Computed values

## MnIn2GeO6 (R3)
r2SCAN+rVV10 results
maximum local spin moment: 4.287 Bohr magnetons

## Ba₄CoTaO₈ (Cmmm)
AK13 results
maximum local spin moment: 2.997 Bohr magnetons

## CsRbCdNiF₆ (F-43m)
LDA+U results
remark: not the ground state
maximum local spin moment: 1.773 Bohr magnetons
excess enthalpy over a mechanical mixture of Fm-3m Rb₂CdNiF₆ and Fm-3m Cs₂CdNiF₆: 2.225 meV per atom

## RbNdS2 (R-3m)
EV93 results
maximum local spin moment: 2.921 Bohr magnetons

## Ba₂IrO₄ (P4/mmm)
r2SCAN results
remark: not the ground state
maximum local spin moment: 1.355 Bohr magnetons
expt.: Ba2IrO4 (I4/mmm): ordered moment = 0.34 μB (for Ir, muon spin rotation)

## calcium diiodide (CaI₂) (R-3m), sulfur substituting for iodine, 1 in every 24 substituted
HSE06+D3 results
remark: doubtful: differences from other cells or methods may come from unequal k-meshes, smearings or other settings
maximum local spin moment: 0.493 Bohr magnetons

## Cs2KCrBr6 (Fm-3m), (110) surface, 15.7 Å film
r2SCAN results
maximum local spin moment: 2.952 Bohr magnetons

## olivine cobalt(III) phosphate
TASK results
remark: not the ground state
maximum local spin moment: 3.161 Bohr magnetons
expt.: ordered moment = 3.1 μB (for Co, neutron powder diffraction)